First-principles data

Within r2SCAN meta-GGA, SrPdGe3 (strontium palladium germanide) (#107) is found to have an energy of formation of -0.56 eV/atom. CaZnOSe (#186) was studied in HSE06 hybrid DFT, where its calculated smallest direct gap equals 3.151 eV. HgZn4Se3Te2 (#44) was studied in GGA-PBEsol, where its mean electron mass equals 0.05 m_e. Sr2Cd2SiGe (#99) was studied in PET-MAD-S 1.6 (machine-learned potential) (remark: without LO-TO splitting), where its top optical phonon equals 241 cm-1. RbGaPH (P63mc) was studied in r2SCAN meta-GGA, where its energy of formation equals -0.48 eV/atom. Within r2SCAN meta-GGA, In4GaP5 (indium gallium phosphide) (#160) is found to have a density of 4.605 g/cm³, a mean distance to the nearest neighbour of 2.495 Å, a lattice constant a of 4.113 Å, a lattice constant c of 50.49 Å and a mean distance from the P site to its 4 nearest neighbours of 2.522 Å. Within GGA-PBEsol, Sc2ZrAlN (scandium zirconium aluminum nitride) (#123) is found to have an energy of formation of -1.11 eV/atom. LiY2AuO2Te2 (#115) was studied in HSE06 hybrid DFT, where its calculated smallest direct gap equals 2.057 eV. Within GGA-PBEsol, Au2Hg2Sc2TeS5 (#1) (remark: without LO-TO splitting) is found to have a top optical phonon of 359 cm-1. Heusler ScPt2In was studied in AM05+SOC, where its volume equals 17.1 Å³/atom. Within GGA-PBEsol, MgCu2SiSSe3 (#8) (remark: doubtful) is found to have a static permittivity of 10.4. Within GGA-PBEsol, AgTaCl6 (silver tantalum chloride) (#148) is found to have a volume of 24.1 Å³/atom. Within SOGGA, AlPO4 (#4) is found to have a volume of 15.7 Å³/atom. As measured, AlPO4 (P3121) has a volume of 12.89 Å³/atom (diffraction). P (#38) (biaxially strained by +2% in the (001) plane, cell otherwise fixed) was studied in HSE06+D3(BJ), where its calculated smallest direct gap equals 1.752 eV. When unstrained P (black, Cmce) is measured, the band gap is 0.34 eV (298 K, thermal gap). the Hf-Rh-Pt-In compound HfRhPtIn (#119) was studied in r2SCAN+SOC, where its volume equals 17.0 Å³/atom. Within HSE06 hybrid DFT, Zn2SSe (#156) (4 GPa) is found to have a calculated smallest direct gap of 2.887 eV. Within r2SCAN meta-GGA, MgSiO3 (R32) is found to have a lowest optical phonon at the zone centre (negative if imaginary) of 235.7 cm⁻¹, a mean lattice thermal conductivity at 300 K of 18.93 W/(m K), a lattice thermal conductivity across the c axis at 300 K of 17.03 W/(m K), a lattice thermal conductivity along the c axis at 300 K of 22.74 W/(m K) and a mean lattice thermal conductivity at 300 K with a single isotope of each element of 19.17 W/(m K). Experiment gives MgSiO3 (enstatite, Pbca) a thermal conductivity of 4.34 W/(m K) (293 K). Within DFT-LDA, Ca2FeO3 (P-3m1) is found to have a largest spin moment on one atom of 3.529 μB. Within HSE06 hybrid DFT, AuCoP (F-43m) (remark: without LO-TO splitting) is found to have a top optical phonon of 225 cm-1. Within SCAN+rVV10, the Sr-Pt-Cu compound Sr2PtCu (#160) is found to have a density of states within about 0.2 eV of the Fermi level of 0.692 states/eV per atom and a mean Fermi velocity of 4.306 10⁵ m/s. Within r2SCAN50, MgAu2S4 (magnesium gold sulfide) (#88) is found to have a calculated smallest direct gap of 3.504 eV. Mg7Se3Te4 (#160) was studied in GGA-PBEsol, where its calculated smallest direct gap equals 1.663 eV. Si5GeP8 (#9) was studied in rev-vdW-DF2 (remark: doubtful: it includes the strain energy of another functional's geometry), where its energy of mixing from Si3P4 and Ge3P4 in the P31c structure equals 2.911 meV/atom. GaAlSSe2 (#9) (biaxially strained by -1.5% in the (001) plane) was studied in HSE06 hybrid DFT, where its longest distance from Al to its first shell of neighbours equals 2.430 Å and its strain normal to the (001) plane equals 0.392 %. Within SCAN, the Ba-Ag-Bi compound BaAgBi (#187) is found to have a density of states within about 0.2 eV of the Fermi level of 0.061 states/eV per atom. cubic ZrN (biaxially strained by +0.8% in the (110) plane) was studied in r2SCAN meta-GGA, where its density of states within about 0.2 eV of the Fermi level equals 0.326 states/eV per atom, its mean Fermi velocity equals 10.31 10⁵ m/s, its Drude plasma energy (mean over directions) equals 8.793 eV, its resistivity times mean free path, ρλ (mean over directions) equals 6.804 10⁻¹⁶ Ω m², its energy relative to the unstrained cell equals 2.309 meV/atom and its mean in-plane stress, positive in tension equals 3.850 GPa. Measurements on ZrN (Fm-3m) find a plasma energy of 7.66 eV (film, 295 K, Drude-Lorentz fit to published optical spectra). Within PBEsol+DMFT, MnFeAl3 (Cmcm) is found to have a calculated band gap of 0.00 eV. Within GGA-PBEsol, Mg3Cd2HgSe6 (magnesium cadmium mercury selenide) (#156) is found to have a hole mass (harmonic mean over directions) of 0.251 m_e, a shear modulus (Hill average) of 14.38 GPa, a Young's modulus (Hill average) of 39.33 GPa, an elastic constant C11 of 70.58 GPa and an elastic constant C12 of 42.89 GPa. Within GGA-PBEsol, wurtzite BP (biaxially strained by +2.25% in the (11-20) plane) (remark: without LO-TO splitting) is found to have a top optical phonon of 792 cm-1. In experiments on unstrained BP (zinc blende, F-43m), the highest zone-centre phonon is 794 cm⁻¹ (300 K, Raman scattering). Within MS-B86bl, W3VC2N2 (#166) (in the Ti3VC2N2 lattice) is found to have a density of states within about 0.2 eV of the Fermi level of 0.558 states/eV per atom. Within HSE06 hybrid DFT, MoW2N6 (molybdenum tungsten nitride) (#21) (1 GPa) is found to have a calculated band gap of 1.37 eV. Within r2SCAN meta-GGA, Li3UO4 (lithium uranium oxide) (#139) (+1% axial strain in the [100] direction) (remark: doubtful) is found to have a lowest optical phonon at the zone centre (negative if imaginary) of 149.7 cm⁻¹.